DFT (PBE) gives MnZr<sub>5</sub>Sb<sub>9</sub> (P4/n) a V/N of 23.7 A^3/atom.
DFT (PBE) predicts that TmCrSb2Bi (Pbcm) has a V/N of 24.5 A^3/atom.
DFT (PBEsol) gives SnGa<sub>2</sub>CdO<sub>6</sub> (P-6m2) a V/N of 12.7 A^3/atom.
PET-OMAD-S (machine-learned potential) predicts that Mo<sub>4</sub>ZrHfN<sub>6</sub> (P312) (-0.5% equibiaxial strain in (0001)) has a V/N of 10.4 A^3/atom.
GFN1-xTB (tight binding) predicts that SnGeSi<sub>3</sub> (R3m) has a V/N of 24.3 A^3/atom.
DFT (r2SCAN) gives K2AuGaCl6 (Fm-3m) a V/N of 25.8 A^3/atom.
DFT (PBE) gives InTlAsBr (Fmmm) (-1.5% equibiaxial strain in (001)) a V/N of 30.8 A^3/atom.
PBE+U gives Eu5Ni2B6 (R-3m) a V/N of 17.3 A^3/atom.
DFT (LDA) gives Zn<sub>3</sub>CuO<sub>4</sub> (C2/m) a V/N of 9.4 A^3/atom.
DFT (PBE) gives HfGeSi2O8 (I-4m2) a V/N of 10.4 A^3/atom.
DFT (PBEsol) gives Ca<sub>4</sub>NSbBr<sub>2</sub> (I-4m2) (under 3 GPa pressure) a V/N of 24.3 A^3/atom.
DFT (r2SCAN) predicts that PbSnSbCl (R3m) has a V/N of 31.3 A^3/atom.
LAK gives Ti6VC2N5 (R3m) a V/N of 9.8 A^3/atom.
PET-OMat-S (machine-learned potential) predicts that W2MoO9 (Cmmm) (+2.4% biaxial strain in the (001) plane) has a V/N of 16.2 A^3/atom.
MS2 predicts that HfN (P-6m2) has a V/N of 11.7 A^3/atom. Measurements on HfN (Fm-3m) find a volume of 11.53 Å³/atom (diffraction).
DFT (PBE) gives FeBi<sub>2</sub>ScO<sub>6</sub> (R3) a V/N of 13.6 A^3/atom.